| crystal | space group | case | functional | remark | atomic volume [Å^3/atom] | expt. |
|---|---|---|---|---|---|---|
| In2Ga2AsP3 | R3m | at 1 GPa | SevenNet-0 (machine-learned potential) | - | 23.9 | - |
| ZrZn5Ga | No. 123 | - | r2SCAN+SOC | - | 17.0 | - |
| PtAu3 | P4/mmm | - | HSE06 hybrid DFT | - | 16.9 | - |
| CaCuPtSi2 | No. 119 | - | r2SCAN+SOC | - | 16.7 | - |
| LaAlTa2O8 | No. 44 | - | HSE06 hybrid DFT | - | 13.1 | - |
| yttrium sulfide fluoride | No. 62 | - | PET-MAD-S 1.6 (machine-learned potential) | - | 20.5 | YSF (P63/mmc): volume 19.75 Å³/atom (diffraction) |
| Nb4W | I4/m | - | MACE-MPA-0 (machine-learned potential) | - | 17.8 | - |
| Zr3Ir2NiZnAl2 | No. 38 | - | DFT (PBEsol) | - | 16.4 | - |
| SrMgAuSi2 | No. 119 | - | HISS+SOC | - | 20.2 | - |
| Sr2CoO2Cl2 | No. 139 | - | DFT (PBEsol) | - | 17.0 | - |
| SrPt3In2 | P6/mmm | - | DFT (PBEsol) | - | 20.5 | - |
| BaIrNiZn | No. 160 | - | HSE12+SOC | - | 21.9 | - |
| InAl3P4 | No. 25 | - | PET-OMAD-S+D3(BJ) (machine-learned potential) | - | 21.0 | - |
| BaSrMg4Ag6 | No. 191 | biaxial ε∥ = +4.5%, (10-10) plane | DFT (PBEsol) | - | 23.9 | - |
| RuRh2Ga3 | No. 123 | - | DFT (PBEsol) | - | 13.4 | - |
| Cs3Au2I | No. 71 | - | DFT (PBEsol) | - | 48.9 | - |
| L11 PtCu | - | under 6 GPa pressure | rev-vdW-DF2 | - | 13.6 | - |
| Ta2Li | P21/m | at 5 GPa | CHGNet 0.3.0 (machine-learned potential) | doubtful: it relaxed to a cell whose proportions differ from the given one's by over 8% | 16.8 | - |
| In4P3Bi | No. 215 | - | r2SCAN meta-GGA | - | 28.6 | - |
| HfNb4 | C2/m | - | rev-vdW-DF2 | - | 18.7 | - |
| coesite (silicon dioxide) | No. 15 | biaxial ε∥ = -1.2%, (100) plane | PET-OMAD-S (machine-learned potential) | - | 11.4 | unstrained SiO2 (C2/c): volume 11.39 Å³/atom (diffraction) |
| TaVIr2O8 | No. 71 | biaxial ε∥ = -1%, (001) plane | HSE06 hybrid DFT | doubtful | 10.5 | - |
| YAuAgMg | No. 216 | - | revTPSS | - | 20.4 | - |
| CoCu8 | No. 139 | - | HSE06 hybrid DFT | - | 12.1 | - |